Q: What does DFT-r2SCAN give for Ba3P2O6 [R-3m] (treated as non-magnetic)?
A: The calculated minimum vertical gap between the valence and conduction bands is 2.93 eV.

Q: What does DFT-HSE06 give for HgCuAgSiSe4 [I-4]?
A: The calculated minimum vertical gap between the valence and conduction bands is 0.86 eV.

Task: estimate the DFT-HSE06 result for K2ZrO3 (potassium zirconate) [Pnma].
Answer: calculated minimum vertical gap between the valence and conduction bands 5.22 eV, calculated electronic band gap Eg with SOC included 5.21 eV, ρ 3.34 g/cm^3 and energy relative to the most stable decomposition products -30 meV per atom
Experimentally, it has a density of 3.3 g/cm³ (single crystal, X-ray density, X-ray diffraction).

Q: What does DFT-HSE06 give for KIn5Se8 [C2/m]?
A: The calculated minimum vertical gap between the valence and conduction bands is 1.55 eV and the calculated electronic band gap Eg with SOC included is 1.42 eV.

Task: estimate the DFT-HSE06 result for C6H12O8·H2O [P-1].
Answer: calculated minimum vertical gap between the valence and conduction bands 7.28 eV

Task: estimate the DFT-HSE06 result for SmKGeSe4 [P2_1] (remark: 4f levels left out).
Answer: calculated minimum vertical gap between the valence and conduction bands 2.57 eV and calculated electronic band gap Eg with SOC included 2.46 eV
Measurements on SmKGeSe4 (P21) find a band gap of 2.2 eV.

Task: estimate the DFT-HSE06 result for Sc3YO6 [P2_1/m].
Answer: calculated minimum vertical gap between the valence and conduction bands 4.27 eV and calculated electronic band gap Eg with SOC included 4.27 eV

Q: What does DFT-r2SCAN give for NiSO4 [Cmcm]?
A: The calculated minimum vertical gap between the valence and conduction bands is 2.84 eV.

Task: estimate the DFT-HSE06 result for Zn4CdTe5 [P3m1].
Answer: calculated minimum vertical gap between the valence and conduction bands 1.86 eV and calculated electronic band gap Eg with SOC included 1.55 eV

Q: What does DFT-HSE06 give for SnCu2Rb2Te4 [Fmm2]?
A: The calculated minimum vertical gap between the valence and conduction bands is 0.96 eV and the calculated electronic band gap Eg with SOC included is 0.77 eV.

Task: estimate the DFT-HSE06 result for CdCsP [P6_3/mmc].
Answer: calculated minimum vertical gap between the valence and conduction bands 0.98 eV and calculated electronic band gap Eg with SOC included 0.96 eV

Task: estimate the DFT-HSE06 result for ZrSnB2O6 [R-3].
Answer: calculated minimum vertical gap between the valence and conduction bands 4.59 eV

Task: estimate the DFT-HSE06 result for TaLiO2 [P6_3/mmc].
Answer: calculated minimum vertical gap between the valence and conduction bands 2.84 eV

Task: estimate the r²SCAN+U result for V3BO6 [Pnma].
Answer: calculated minimum vertical gap between the valence and conduction bands 0.65 eV

Task: estimate the DFT-HSE06 result for Tm2CaS4 [Pnma] (remark: 4f levels left out).
Answer: calculated minimum vertical gap between the valence and conduction bands 2.44 eV and calculated electronic band gap Eg with SOC included 2.42 eV

Q: What does DFT-HSE06 give for CdAgLaAs2 [P3m1]?
A: The calculated minimum vertical gap between the valence and conduction bands is 1.04 eV and the calculated electronic band gap Eg with SOC included is 0.94 eV.

Q: What does DFT-HSE06 give for AgMg2AlS4 [I-42m]?
A: The calculated minimum vertical gap between the valence and conduction bands is 3.78 eV and the calculated electronic band gap Eg with SOC included is 3.56 eV.

Q: What does DFT-r2SCAN give for Zn4CsAs3 [P4/mmm]?
A: The calculated minimum vertical gap between the valence and conduction bands is 0.20 eV.

Q: What does DFT-HSE06 give for CdMg2TeO6 [R3]?
A: The calculated minimum vertical gap between the valence and conduction bands is 4.01 eV, the ρ is 5.58 g/cm^3 and the energy relative to the most stable decomposition products is 28 meV per atom.

Task: estimate the DFT-HSE06 result for Sn2TiSe4 [Pbam].
Answer: calculated minimum vertical gap between the valence and conduction bands 0.53 eV and calculated electronic band gap Eg with SOC included 0.48 eV

Task: estimate the DFT-HSE06 result for Ag2BaGeTe4 [I222].
Answer: calculated minimum vertical gap between the valence and conduction bands 0.11 eV, ρ 5.84 g/cm^3 and energy relative to the most stable decomposition products 8 meV per atom

Q: What does DFT-HSE06 give for AuGd3O6 [P-1]?
A: The calculated minimum vertical gap between the valence and conduction bands is 3.53 eV.

Task: estimate the DFT-HSE06 result for ScKTe2 [R-3m].
Answer: calculated minimum vertical gap between the valence and conduction bands 2.24 eV and calculated electronic band gap Eg with SOC included 1.23 eV

Q: What does DFT-HSE06 give for LaGeBO5 [P31]?
A: The calculated minimum vertical gap between the valence and conduction bands is 6.10 eV.